DFT results

When O substituting for N in Li4NH (C2/c) (1 in 4) is calculated with PBEsol (remark: doubtful: it relaxed to a cell whose proportions differ from the given one's by over 8%), the computed largest spacing between adjacent energy levels near the Fermi level is 1.845 eV and the computed E_LUMO − E_HOMO is 0.000 eV. We ran r²SCAN+rVV10 on As substituting for Te (site 4 of 4) in SnGe4SeTe4 (Cm) (1 in 12) and found that its computed largest spacing between adjacent energy levels near the Fermi level is 0.432 eV and its computed E_LUMO − E_HOMO is 0.000 eV. As measured, undoped CaF2 (Fm-3m) has a band gap of 12.5 eV. We ran HSE06@PBE on the neutral fluorine vacancy (3-fold site) in orthorhombic CaF2 (supercell size: 24 atoms) and found that its computed largest spacing between adjacent energy levels near the Fermi level is 6.930 eV, its computed E_LUMO − E_HOMO is 1.585 eV, its total magnetic moment per cell is 1 μB and its maximum site-projected spin moment is 0.033 μB. We ran PBEsol on neutral antisite selenium on the tellurium sublattice in ordered MgSe0.5Te0.5 (Pmn21) (supercell size: 32 atoms) and found that its computed largest spacing between adjacent energy levels near the Fermi level is 1.896 eV and its computed E_LUMO − E_HOMO is 1.896 eV. As measured, Mg0.5Zn0.5O (alloy) has a band gap of 4.5 eV (film, metastable solid solution). When a lithium-on-magnesium substitution (site 1 of 3) in ordered Mg0.5Zn0.5O (P3m1) (1/9 substitution) is calculated with PBEsol, the computed largest spacing between adjacent energy levels near the Fermi level is 1.752 eV and the computed E_LUMO − E_HOMO is 0.000 eV. In the lab, Ga0.75Al0.25N (alloy, P63mc) shows a band gap of 3.95 eV (film, 106 nm, 300 K, spectroscopic ellipsometry). When neutral antisite gallium on the aluminum sublattice in ordered Ga0.75Al0.25N (P-43m) (supercell size: 32 atoms) is calculated with HSE06@PBE, the computed largest spacing between adjacent energy levels near the Fermi level is 3.267 eV and the computed E_LUMO − E_HOMO is 3.267 eV. When undoped SiO2 (phase not stated) is measured, the band gap is 9.1 eV (298 K). When a neutral Si vacancy in SiO2 (Imma) (36-atom cell) is calculated with PBE, the computed largest spacing between adjacent energy levels near the Fermi level is 4.165 eV and the computed E_LUMO − E_HOMO is 0.390 eV. Experimentally, MgGeO3 (Pbca) has an optical gap of 5.68 eV (polycrystal, 295 K, diffuse reflectance). We ran WC on MgGeO3 ilmenite and found that its computed largest spacing between adjacent energy levels near the Fermi level is 3.467 eV and its computed E_LUMO − E_HOMO is 3.467 eV. Experiment gives SiC (6H, P63mc) a band gap of 3.02 eV (low temperature). We ran HSE06 on SiC (P3m1) and found that its computed largest spacing between adjacent energy levels near the Fermi level is 2.667 eV and its computed E_LUMO − E_HOMO is 2.667 eV. Measurements on In6P5Sb (alloy, F-43m) find a band gap of 1.03 eV (film, 10 K, fit to optical absorption spectrum). We ran PBE0+D4 on neutral antisite phosphorus on the indium sublattice (site 5 of 6) in In6P5Sb (P1) (supercell size: 36 atoms) and found that its computed largest spacing between adjacent energy levels near the Fermi level is 1.412 eV and its computed E_LUMO − E_HOMO is 1.412 eV. When Mn substituting for Cd (next to 3 S and 1 Se) in Cd2HgS2Se (P3m1) (1 in 8) is calculated with HSE06, the computed largest spacing between adjacent energy levels near the Fermi level is 0.950 eV, the computed E_LUMO − E_HOMO is 0.950 eV, the total magnetic moment per cell is 5 μB and the maximum site-projected spin moment is 4.468 μB. We ran PBEsol on Zr substituting for Sn in SnOS (P213) (1 in 8) and found that its computed largest spacing between adjacent energy levels near the Fermi level is 0.533 eV and its computed E_LUMO − E_HOMO is 0.533 eV.